Q: What does rVV10 give for C8H6N2O2Se4 (P-1)?
A: The energy of formation is -0.10 eV per atom.

Q: What does r2SCAN give for Bi6Sc3Y5As2 (#166)?
A: The computed band gap is 0.00 eV.

Q: What does r2SCAN+rVV10 give for SnTeSe (#156)?
A: The computed band gap is 0.00 eV.

Task: estimate the r2SCAN result for Sc6PBi5 (C2/m).
Answer: volume 25.7 Å³ per atom

Q: What does DSH give for C10H6O2 (P-1)?
A: The computed smallest direct gap is 5.300 eV.

Task: estimate the r2SCAN result for Al2CoRh (#225).
Answer: volume 12.3 Å³ per atom

Task: estimate the r2SCAN result for CoIrScGe (#216).
Answer: lattice constant a 6.135 Å, density 10.61 g/cm³, mean distance to the nearest neighbour 2.657 Å, shortest distance from Ge to its first shell of neighbours 2.657 Å and longest distance from Ge to its first shell of neighbours 2.657 Å

Task: estimate the MACE-MPA-0 (machine-learned potential) result for NiCo7 (#187).
Answer: lowest optical phonon at the zone centre (negative if imaginary) 124.3 cm⁻¹

Task: estimate the PBEsol result for 36H-SiC (-0.5% equibiaxial strain in (0001)) (remark: without LO-TO splitting).
Answer: top optical phonon 954 cm⁻¹
Experiment gives unstrained SiC (3-layer polytype, F-43m) a highest zone-centre phonon of 795 cm⁻¹ (Raman).

Task: estimate the PET-OMAD-S (machine-learned potential) result for ordered Cd0.75Zn0.25Te (#12) (remark: without LO-TO splitting).
Answer: top optical phonon 126 cm⁻¹

Q: What does SCAN give for HfFeAl5 (P4/mmm)?
A: The density of states within about 0.2 eV of the Fermi level is 0.379 states/eV per atom.

Q: What does PBEsol give for ordered PbHg2S0.5Se2.5 (#156)?
A: The volume is 31.0 Å³ per atom.

Q: What does r2SCAN give for Ga3AlNSb3 (Pmm2)?
A: The energy of formation is -0.08 eV per atom.

Task: estimate the rev-vdW-DF2 result for Zn2SbNi3O8 (#166) (remark: not the ground state).
Answer: density of states within about 0.4 eV of the Fermi level 0.238 states/eV per atom, spin polarisation near the Fermi level 86.18 % and largest spin moment on one atom 1.276 μB

Task: estimate the r2SCAN+rVV10 result for Fe5ZrSc4 (#123) (pressure: 6 GPa) (remark: doubtful).
Answer: volume 15.8 Å³ per atom

Task: estimate the r2SCAN result for PdTi5 (#123).
Answer: volume 16.7 Å³ per atom